Computed values

## InAlSb2 (P4/mmm)
BEEF-vdW results
cell volume per atom: 27 A^3/atom

## tetragonal Ta2Mo (#123)
mBEEF results
cell volume per atom: 17 A^3/atom

## orthorhombic BiPO4 (#63)
OFR2 results
cell volume per atom: 13 A^3/atom
lab value: BiPO4 (P21/m): volume 13.44 Å³/atom (diffraction)

## monoclinic Ti2CuAl3 (#10)
EAM (force field) results
remark: doubtful: it relaxed to a cell whose proportions differ from the given one's by over 8%
cell volume per atom: 16 A^3/atom

## Al2PSbO8 (Cmmm)
DFT-PBEsol results
cell volume per atom: 9 A^3/atom

## orthorhombic AgInC4P2N2 (#35)
DFT-PBEsol results
cell volume per atom: 30 A^3/atom

## tetragonal Cs3Ag2Cl2Br3 (#139), -2% uniaxial strain along [110]
DFT-PBEsol results
cell volume per atom: 35 A^3/atom

## BeZn3O4 (I-42m)
DFT-PBEsol results
cell volume per atom: 10 A^3/atom

## tetragonal LaAgMo2O8 (#82), +1.5% biaxial strain in the (001) plane
r²SCAN+rVV10 results
cell volume per atom: 14 A^3/atom

## tetragonal Ti2W (#139)
rMS-RPBEl results
cell volume per atom: 17 A^3/atom

## monoclinic SnBrI3 (#4), at 4 GPa
HSE06+D3(BJ) results
remark: doubtful
cell volume per atom: 33 A^3/atom

## tetragonal YOBr (#129)
DFT-r2SCAN results
cell volume per atom: 21 A^3/atom

## Sr3Ag2Sn2P4 (P-3m1)
DFT-r2SCAN results
cell volume per atom: 25 A^3/atom

## hexagonal HfZrCTe (#186)
DFT-PBEsol results
cell volume per atom: 17 A^3/atom

## tetragonal GaAl6BN8 (#115), +2% biaxial strain in the (001) plane
TM results
cell volume per atom: 10 A^3/atom

## orthorhombic NbMo5 (#65)
SevenNet-l3i5 (machine-learned potential) results
cell volume per atom: 16 A^3/atom

## tetragonal Co2AlGe (#123)
GAM results
cell volume per atom: 12 A^3/atom

## rhombohedral SrSnTe2 (#166)
DFT-HSE06 results
cell volume per atom: 35 A^3/atom

## trigonal NaGeSb (#156)
DFT-PBEsol results
cell volume per atom: 27 A^3/atom

## hexagonal Y2ScAl6 (#191)
DFT-r2SCAN results
cell volume per atom: 20 A^3/atom

## Cs2SnCl4Br2 (I4/mmm)
PET-OMAD-S (machine-learned potential) results
cell volume per atom: 32 A^3/atom

## CuBS2 (I-42d), -0.5% uniaxial strain along [110]
DFT-r2SCAN results
cell volume per atom: 14 A^3/atom

## hexagonal TiCuIn (#194)
r²SCAN+SOC results
cell volume per atom: 17 A^3/atom

## tetragonal Sc2AlN3 (#139), +1.5% uniaxial strain along [001]
PET-MAD-S 1.6 (machine-learned potential) results
cell volume per atom: 10 A^3/atom